Computed values

crystal, space group, system, method, calculated widest gap near the Fermi level [eV], calculated gap between filled and empty levels [eV], experimental value
In2GaAl3N6, P3m1, "Si substituting for N (site 6 of 6), 1 in 18", r²SCAN+D3(BJ)-ATM, 0.722, 0.000, -
α-Ga2O3, R-3c, -, DFT (PBEsol), 2.671, 2.671, "band gap 5.1 eV (α, corundum)"
Sn2GeSiO8, P2/m, "neutral Si-on-Ge antisite, 48-atom supercell", DFT (PBEsol), 1.468, 1.468, -
Cd5MgS2Se4, P3m1, -, DFT (PBEsol), 0.763, 0.763, -
alpha-Si3N4, P31c, -, PBE0@PBE, 6.829, 6.829, "optical gap 5.6 eV (powder, diffuse reflectance edge)"
NbTaAl2N4O2, P1, "neutral N monovacancy (site 1 of 4), 30-atom supercell", r2SCAN meta-GGA, 1.513, 0.640, -
Cd3SSe2, Cm, "neutral S monovacancy (site 2 of 2), 24-atom supercell", SCAN, 1.483, 1.483, -
TaLuO4, P2/c, -, HSE06@PBE, 6.335, 6.335, -